DFT results

With PBEsol, we obtain for Al4Fe5W (P4/mmm, No. 123) a polycrystalline shear wave velocity of 3.593 km/s and an elastic-constant Debye temperature T_D of 523.8 K. With rev-vdW-DF2, we obtain for hexagonal In2ZnS4 (P6_3mc, No. 186) an average volume per atom of 23.1 Å3/atom. As measured, In2ZnS4 (P63mc) has a volume of 22.63 Å³/atom (diffraction). With r2SCAN, we obtain for a neutral V_Ge center (site 1 of 2) in Zr2Ge (P31m, No. 157) (27-site supercell) an average nearest-neighbor outward relaxation at the defect site of -0.113 Å and a maximum host-atom displacement Δr_max of 0.305 Å. Calculations on La substituting for Ba in Ba2WInO6 (Fm-3m) (1 in 8) with PET-MAD-S 1.6 (machine-learned potential) yield a substitution energy E_sub of 0.64 eV. Calculations on Hf substituting for Ta in Ta3Sn (Pm-3n) (1 in 24) with PBEsol yield a density of electronic states g(E) within roughly 0.4 eV on either side of the Fermi level of 1.003 states/eV per atom. With PBEsol, we obtain for the (110) surface of Hf2Au3 (I4/mmm) (4.9 Å film) an electron work function of 4.37 eV. Calculations on a neutral V_Si center (8-fold site) in Hf5Si4 (P-31m, No. 162) (54-site supercell) with rMS-RPBEl yield a density of electronic states g(E) within roughly 0.4 eV on either side of the Fermi level of 0.459 states/eV per atom. With HSE06, we obtain for a (010)-oriented film of IrMn2 (thickness ≈ 7 Å, Co substituted for the outermost Ir) a calculated energy band gap of 0.00 eV. With PBEsol, we obtain for the (100) ordered Ga0.8Al0.2As surface (Imm2, No. 44) (6.0 Å thick) an ionization potential (IP) of 5.10 eV. Calculations on a Ni_Fe center in FeW2B2 (P4/mbm, No. 127) (substituted fraction x = 1/6) with r2SCAN yield a unit cell dimension a of 5.750 Å, a c-axis lattice parameter of 3.157 Å, an avg. dopant–NN distance (4 neighbors) of 2.310 Å and a per-atom volume change ΔV/V_0 of -0.120 %. Calculations on a neutral Rh_Zr center in NiRhZrMg (F-43m, No. 216) (supercell size: 32 atoms, reference: pure elements) with SCAN (remark: doubtful: it includes the strain energy of another functional's geometry) yield a defect formation enthalpy ΔH_f of 1.98 eV. Calculations on the (0001) 1T-NiLi2O2 surface (14.8 Å thick) with HSE06 yield an ionization potential (IP) of 3.95 eV. Calculations on the (110) GaRuV surface (I4mm, No. 107) (10.6 Å thick) with r2SCAN yield a density of electronic states g(E) within roughly 0.2 eV on either side of the Fermi level of 0.690 states/eV per atom. With r2SCAN, we obtain for the (100) surface of MgPt2Al (I4/mmm) (8.2 Å film) an electron work function of 4.50 eV. With r2SCAN, we obtain for NbTiZrN3 (I4mm, No. 107) an average volume per atom of 10.9 Å3/atom. Calculations on the (10-10) ReB2-type RuB2 surface (P6_3/mmc, No. 194) (10.0 Å thick) with v2-sregTM yield a density of electronic states g(E) within roughly 0.2 eV on either side of the Fermi level of 0.367 states/eV per atom.